Simulation summary

BeNaP in #187 | PET-MAD-S 1.6 (machine-learned potential) | C44: 19.72 GPa | Hill-averaged Poisson ratio: 0.184 | isotropic aggregate VP: 7.291 km/s | transverse acoustic velocity vT in polycrystalline form: 4.538 km/s | θD from elastic constants: 575.9 K
Ga4InAsN3Sb in #8 | HSE06 hybrid DFT | computed band gap: 0.0 eV
zinc-blende GaAs in F-43m, +6.75% shear strain between [001] and [110] | optPBE-vdW | minimum optical phonon frequency ω_min at the Γ point (imaginary modes negative): 238.0 cm^-1
Bi3GaHf2 in #115, biaxial ε∥ = -3%, (001) plane | r2SCAN meta-GGA (remark: without LO-TO splitting) | top zone-centre optical mode: 196 cm^-1
alpha-Ti in #194 | vdW-DF3-opt2 | V/N: 17 Å^3/atom; vs measured: volume 17.66 Å³/atom (diffraction)
Ga3NPAs in #156, at a pressure of 5 GPa | r2SCAN meta-GGA | V/N: 17 Å^3/atom
Ni2IrMgC in #123 | r2SCAN meta-GGA | volumetric mass density: 9.759 g cm⁻³ | mean NN distance: 2.098 Å | unit cell dimension a: 3.857 Å | length of lattice vector c: 3.956 Å | average distance from the Ir site to its 2 nearest neighbors: 1.978 Å
Zn3PdN in #221 | DFT-LDA | V/N: 13 Å^3/atom
AlGeTe in #166 | rev-vdW-DF2 | V/N: 28 Å^3/atom
Na2PbI4 in Cmmm | WC | computed min. direct gap: 2.957 eV
PbBa2S3 in #164 | HSE06 hybrid DFT | computed min. direct gap: 2.789 eV
TaCuGe2 in P4/nmm | r2SCAN+SOC | V/N: 15 Å^3/atom
HfMo3S5Te3 in P3m1 | rVV10 | net spin moment: 0.0 Bohr magnetons per atom
In7P3As4 in R3m | PET-OMAD-S (machine-learned potential) | minimum optical phonon frequency ω_min at the Γ point (imaginary modes negative): 25.48 cm^-1 | κl,avg (300 K): 16.85 W/(m·K) | lattice thermal conductivity κ⊥ (normal to c) at 300 K: 17.64 W/(m·K) | lattice thermal conductivity parallel to c (300 K): 15.27 W/(m·K) | lattice thermal conductivity (κxx + κyy + κzz)/3 at 300 K with one isotope per element: 16.89 W/(m·K)
Li2SrTiO4 in I-42m | sX-LDA | V/N: 11 Å^3/atom
Pt2ZrS5Se in #156 | r2SCAN+D3(BJ) | V/N: 20 Å^3/atom